{"compound": "Ba5O6Sr", "space_group": "C2/m", "system": "substitutional Na on the Ba site (NaBa) (site 1 of 3), 1/10 substitution", "method": "HSE06 hybrid DFT", "remark": "doubtful: the moment doesn't fit the electron count, so bands are partly filled on this k-mesh", "theoretical widest gap near the Fermi level [eV]": 3.692, "theoretical gap between filled and empty levels [eV]": 0.000, "net spin moment of the cell [μB]": 0.500, "largest spin moment on one atom [μB]": 0.080}
{"compound": "W2Se3S", "space_group": "Cm", "system": "Nb substituting for W (site 1 of 3), 25% Nb", "method": "PBE+D3(BJ)", "theoretical widest gap near the Fermi level [eV]": 0.789, "theoretical gap between filled and empty levels [eV]": 0.000}
{"compound": "LiC", "space_group": "Immm", "system": "B substituting for C, under -1.5% of biaxial strain in the (100) plane, 1 in 16", "method": "HSE06@PBE", "remark": "doubtful", "theoretical widest gap near the Fermi level [eV]": 1.807, "net spin moment of the cell [μB]": 1}
{"compound": "antiperovskite OPbSr3", "space_group": "Pm-3m", "method": "PBE0", "theoretical widest gap near the Fermi level [eV]": 0.851, "theoretical gap between filled and empty levels [eV]": 0.851}
{"compound": "Ir2Cl3Br3", "space_group": "Pm", "method": "r²SCAN+rVV10", "theoretical widest gap near the Fermi level [eV]": 1.468, "theoretical gap between filled and empty levels [eV]": 1.468}
{"compound": "PtS2Se2Sn", "space_group": "Pm", "method": "HSE06@PBE", "theoretical widest gap near the Fermi level [eV]": 1.230, "theoretical gap between filled and empty levels [eV]": 1.230}
{"compound": "rock-salt CsF", "space_group": "Fm-3m", "system": "neutral O interstitial, 32-atom cell", "method": "HSE06@PBE", "theoretical widest gap near the Fermi level [eV]": 5.812, "theoretical gap between filled and empty levels [eV]": 5.812, "measured": "undoped CsF (rocksalt, Fm-3m): band gap = 9.9 eV"}
{"compound": "ordered Cd0.2Zn0.8S", "space_group": "Cm", "system": "neutral vacancy on the Zn sublattice (VZn) (site 1 of 4), 30-atom supercell", "method": "DFT (PBE)", "remark": "doubtful: the moment doesn't fit the electron count, so bands are partly filled on this k-mesh", "theoretical widest gap near the Fermi level [eV]": 1.464, "theoretical gap between filled and empty levels [eV]": 0.000, "measured": "Cd0.2Zn0.8S (alloy, F-43m): band gap = 3.25 eV (film, 190 nm, optical absorption)"}
{"compound": "BiGeSbTe4", "space_group": "R3m", "method": "HSE06@PBE", "theoretical widest gap near the Fermi level [eV]": 0.739, "theoretical gap between filled and empty levels [eV]": 0.739, "measured": "BiGeSbTe4 (trigonal, R-3m): band gap = 0.2 eV"}
{"compound": "Hf3S3Se7Zr2", "space_group": "P3m1", "system": "neutral Se-on-S antisite defect (SeS) (site 3 of 3), 45-atom supercell", "method": "HSE06@PBE", "theoretical widest gap near the Fermi level [eV]": 1.060, "theoretical gap between filled and empty levels [eV]": 1.060}
{"compound": "In5AlP4As2", "space_group": "P3m1", "system": "neutral P-on-As antisite (next to 4 In), 36-atom cell", "method": "r2SCAN meta-GGA", "theoretical widest gap near the Fermi level [eV]": 1.037, "theoretical gap between filled and empty levels [eV]": 1.037}
{"compound": "alpha-AlF3", "space_group": "R-3c", "system": "Ga substituting for Al, 1 in 8", "method": "DFT-LDA", "theoretical widest gap near the Fermi level [eV]": 6.941, "theoretical gap between filled and empty levels [eV]": 6.941, "measured": "undoped AlF3 (R-3c): band gap = 11.0 eV (approximate value)"}